| crystal | system | theory | average volume per atom [Å3/atom] | measured |
|---|---|---|---|---|
| β-H2CdO2 | -0.5% axial strain in the [0001] direction | DFT (LDA) | 9 | unstrained H2CdO2 (Cm): volume = 9.85 Å³/atom (diffraction) |